DFT results

At the r2SCAN+rVV10 level, NiAuIn2 [P-3m1] shows a net magnetic moment of 0.00 μB/atom.
At the r2SCAN+rVV10 level, Sc3C [P-3m1] shows a formation energy of -0.41 eV/atom.
At the r2SCAN+U level, LiNbO3-type nickel titanium trioxide shows a volume of 10.1 Å³/atom. In experiments on NiTiO3 (R-3), the volume is 10.11 Å³/atom (diffraction).
At the r2SCAN+DMFT at 600 K with a fixed double counting level, Co3Ni [P63/mmc] (double counting: fixed, kelvin: 600) shows a magnetic ions' share of the states at the poorer edge of the gap by DMFT, taken as 0 if there is no gap or a wide band sets it of 0.00 %.
According to r²SCAN, the (112) surface of TiCuGe [Pnma] has a surface energy of 1.67 J/m2.
According to r2SCANh, Cu2BeGeS4 [Pmn21] (no spin) has a formation energy of -0.64 eV/atom.
According to r²SCAN, an ordered CuGaTe1.5Se0.5(101) slab [C2] has a surface energy of 0.40 J/m2.
At the r²SCAN level, Zr5Ge4 [P21/c] (without spin polarization) shows a density of 7.13 g/cm³, a cohesive energy of 5.81 eV/atom and a states at Fermi level of 0.577 per eV per atom.